monoclinic Ca2(BF4)F3 [#12]
functional: a calculation of Ce³⁺'s light (PBEsol ΔSCF and a learned potential's force constants)
spectral width of each of the two Ce³⁺ luminescence bands at T = 300 K: 208 meV